Simulation summary

In experiments on undoped Li2In2SiS6 (Cc), the band gap is 3.61 eV (powder). Calculations on a neutral vacancy on the indium sublattice (site 2 of 2) in Li2In2SiS6 in Cc (supercell of 44 atoms) with hybrid DFT (HSE06) yield a computed widest gap near the Fermi level of 1.915 eV, a computed gap between filled and empty levels of 1.019 eV, a net spin moment of the cell of 1 μB and a largest spin moment on one atom of 0.500 μB.
Experimentally, BiNbO4 (P-1) has an optical gap of 3.36 eV (at an unstated temperature, by diffuse reflectance, on a polycrystal). Calculations on beta-bismuth niobate with HSE03 yield a computed widest gap near the Fermi level of 3.723 eV and a computed gap between filled and empty levels of 3.723 eV.
Experiment gives CuSiO3 (dehydrated dioptase, R-3) a band gap of 3.52 eV (powder, 300 K, UV-VIS reflectance). Calculations on copper metasilicate (CuSiO3) in Pmma with r2SCAN+rVV10 (remark: not the ground state) yield a computed widest gap near the Fermi level of 1.368 eV and a computed gap between filled and empty levels of 1.364 eV.
Calculations on LaGaSe2 in Pm with MS0 yield a computed widest gap near the Fermi level of 0.569 eV and a computed gap between filled and empty levels of 0.569 eV.
With DD-r2SCANH, we obtain for a cadmium-for-tantalum substitution in orthorhombic lanthanum tantalate (1 in every 4 substituted) (remark: doubtful) a computed widest gap near the Fermi level of 2.593 eV.
Calculations on a bismuth-for-hafnium substitution in CsRbAg2HfSe4 in P2 (1 in every 4 substituted) with PBEsol0 yield a computed widest gap near the Fermi level of 1.663 eV, a net spin moment of the cell of 1 μB and a largest spin moment on one atom of 0.187 μB.
Calculations on ZnIn2GeO6 in R3 with r2SCANh yield a computed widest gap near the Fermi level of 3.026 eV and a computed gap between filled and empty levels of 3.026 eV.
Calculations on a selenium-for-phosphorus substitution (site 1 of 2) in In6P2As3Sb in C2 (1 in every 6 substituted) with hybrid DFT (HSE06) yield a computed widest gap near the Fermi level of 0.310 eV and a computed gap between filled and empty levels of 0.000 eV.